DFT results

| Compound | Space group | System | Method | Cell volume per atom [Å^3/atom] | lab value |
|---|---|---|---|---|---|
| TaW$_{2}$ | Cmcm | - | PET-OMAD-S (machine-learned potential) | 16 | - |
| Ru$_{3}$ZnGa$_{2}$ | P4/mmm | - | PET-OMat-S (machine-learned potential) | 14 | - |
| K$_{2}$AgNbO$_{4}$ | I$\bar{4}$ | - | MACE-MPA-0 (machine-learned potential) | 20 | - |
| Sc$_{2}$NaCuO$_{4}$ | R$\bar{3}$m | (1,1) superlattice | HSE06 | 14 | - |
| NiB4 | R-3m | -1% biaxial strain in the (0001) plane | HSE06 | 7 | - |
| BaScSiF | P4/nmm | - | PBEsol | 24 | - |
| HfRhCo$_{4}$ | F$\bar{4}$3m | - | r2SCAN+rVV10 | 13 | - |
| AgHgInS$_{3}$ | Cm | - | SCAN+rVV10 | 25 | - |
| half-Heusler NbIrGe | - | under uniaxial strain of +3% in the [111] direction | PBEsol | 18 | unstrained NbIrGe (Pnma): volume = 15.52 Å³/atom (diffraction) |
| PtGeSi | F-43m | - | HSE06 | 17 | - |
| Ba3SrNb2O9 | P-3m1 | -4.5% biaxial strain in the (10-10) plane | PBEsol | 15 | unstrained Ba3SrNb2O9 (P63/mmc): volume = 16.33 Å³/atom (diffraction) |
| wurtz-stannite Ag$_{2}$CdSiS$_{4}$ | - | +1.6% (010) biaxial strain | PET-OMAD-S+D3(BJ) (machine-learned potential) | 21 | - |
| KSc$_{2}$NbO$_{6}$ | R3 | - | MACE-MPA-0 (machine-learned potential) | 13 | - |
| Rh$_{2}$Cu$_{3}$ | I4/mmm | at p = 16 GPa | HSE06 | 12 | - |
| MoPd4 | I4/m | - | PBEsol | 15 | - |
| MgLu$_{2}$GeO$_{6}$ | R3 | - | PBEsol | 11 | - |